Calculated properties

HSE predicts that AlGaP2Te4Se4 in P1, triclinic has a volume of 30.9 Å³/atom.
rVV10 gives POF in P21, monoclinic (+1.2% uniaxial strain along [001]) a volume of 16.0 Å³/atom.
EAM (force field) predicts that Ag2CuAl5 in Cmmm (-2.25% biaxial strain in the (010) plane) has a volume of 16.0 Å³/atom.
Experimentally, Li5SbO5 (C2/m) has a volume of 9.64 Å³/atom (diffraction). LDA predicts that Li5SbO5 in C2/m, monoclinic has a volume of 9.6 Å³/atom.